- ZrBr3 (P63/mcm): r2SCAN+D3(BJ) lattice constant a 6.770 Å, unit-cell parameter c 6.204 Å, D_calc 4.463 g/cm3, mean NN distance 2.695 Å, shortest center-to-vertex distance in the Zr coordination polyhedron 2.695 Å, largest Zr–ligand distance in the first coordination shell 2.695 Å; vs experiment: a = 6.747, c = 6.314 Å (powder, Guinier X-ray diffraction), density = 4.52 g/cm³ (hexagonal)
- W3NbGe2Si6 (C2/m): SevenNet-l3i5 (machine-learned potential) (remark: without LO-TO splitting) highest optical phonon frequency at Γ 422 1/cm
- In2GaAs3 (I-4m2), (001) plane strained biaxially by +2.4%: PBEsol calculated VBM–CBM gap 0.00 eV
- In2Al3P2As3 (R3m), under 2 GPa: HSE06+D3(BJ) calculated minimum direct band gap 1.797 eV
- Ga2TeSe (P3m1), under 4 GPa: PBE+D3(BJ) atomic volume 24.6 Å^3/atom
- YLiS2O8 (Amm2), under 10 GPa: LDA largest O–ligand distance in the first coordination shell 1.487 Å, volume change -9.097 %
- Cd5Zn2SSe6 (R3m): PBEsol m_e* 0.07 m₀
- LiSbCrO4 (P4_322): PBE+U atomic volume 11.8 Å^3/atom
- MgZn3Te4 (Cm): PBE+D3 atomic volume 30.0 Å^3/atom
- AlBN2 (Cmm2): SCAN calculated minimum direct band gap 2.903 eV
- YNbO4 (P4/nbm): MACE-MPA-0 (machine-learned potential) atomic volume 12.7 Å^3/atom; vs experiment: YNbO4 (C2/c): volume = 12.22 Å³/atom (diffraction)
- Bi5SbSeTe8, sheet, +2% biaxial strain in its plane: r²SCAN calculated VBM–CBM gap 0.78 eV